Compound & Space group & Case & Theory & Remark & Calculated direct gap Eg,dir [eV] & experiment \\
\hline
Cd2SnGeO6 & R3 & - & HSE06@PBE & - & 2.078 & - \\
WO3 & Pm-3m & +1.5% biaxial strain in the (001) plane & HSE06@PBE & - & 3.136 & unstrained WO3 (P21/c): smallest direct gap 3.5 eV (direct optical gap, photoelectrochemical) \\
chalcopyrite NaPN2 & I-42d & -0.8% biaxial strain in the (001) plane & PBE0@PBE & - & 7.043 & - \\
zincblende ZnS & - & uniaxial strain ε = -0.75% along [111] & HSE06@PBE & - & 3.382 & unstrained ZnS (β, F-43m): band gap 3.6 eV (0 K) \\
TaNb2N3 (tantalum niobium nitride) & Cm, monoclinic & - & PBE0+D3(BJ) & - & 1.685 & - \\
wolframite-type ScTaO4 & P2/c & +1.6% biaxial strain in the (100) plane & DFT (PBEsol) & - & 4.014 & - \\
InAl3O6 (indium aluminum oxide) & Pm, monoclinic & - & DFT (PBE) & - & 2.028 & - \\
GaAl2B2N5 & Cm, monoclinic & uniaxial strain ε = +2% along [001] & HSE06@PBE & - & 4.415 & - \\
GeSi2N4 & Imma, orthorhombic & under +1.12% shear between [010] and [001] & rev-vdW-DF2 & - & 1.929 & - \\
AgCuCl2 (silver copper chloride) & P3m1, trigonal & - & DFT (PBE) & - & 0.322 & - \\
rock-salt KBr & Fm-3m & - & B3LYP & - & 5.882 & band gap 7.4 eV (rock salt, mostly low-temperature values) \\
Cd2SSe & P3m1 & +1.5% uniaxial strain along [0001], other dimensions held & DFT (PBE) & - & 0.608 & - \\
Cs2PdI6 & Fm-3m & -1% uniaxial strain along [110] & hybrid DFT (HSE06) & - & 0.441 & - \\
SnSiGe2 & P-4m2, tetragonal & +2% (001) biaxial strain & PBE0 & - & 0.912 & - \\
Bi3SbSe6 & R3m, rhombohedral & - & revPBE+D3(BJ) & doubtful: the gap is so narrow that the bands may be crossed or inverted & 0.096 & - \\
MgO & Fm-3m & +3% biaxial strain in the (111) plane, other dimensions held & HSE06@PBE & - & 5.769 & unstrained MgO (rock-salt, Fm-3m): band gap 8.0 eV (approximate value) \\
CaCdSi2O6 & C2/c, monoclinic & - & PBEsol+D3(BJ) & - & 3.829 & - \\
PbS (lead sulfide) & - & sheet & PBE0@PBE & - & 2.734 & - \\
YNbO4 (yttrium niobium oxide) & Cmmm, orthorhombic & - & DFT (PBE) & - & 2.429 & YNbO4 (monoclinic fergusonite, C2/c): band gap 4.56 eV (powder, 300 K, diffuse reflectance) \\
NaNbO3 (sodium niobium oxide) & R3m, rhombohedral & +2.4% (0001) biaxial strain & DFT (r2SCAN) & - & 3.935 & unstrained NaNbO3 (Pbcm): smallest direct gap 4.45 eV (295 K, spectroscopic ellipsometry) \\
InAlPAs & R3m, rhombohedral & -0.5% (0001) biaxial strain & PBE0@PBE & - & 2.155 & - \\
HfZr3O8 (hafnium zirconium oxide) & Pmm2, orthorhombic & - & DFT (r2SCAN) & - & 4.794 & - \\
Cd6SeTe5 & Cm, monoclinic & with the lattice vectors of Hg6SeTe5 & PBE+D3 & - & 0.587 & - \\
WMoS2Se2 & - & sheet, under an in-plane biaxial strain of +0.75% & GFN1-xTB (tight binding) & - & 1.601 & - \\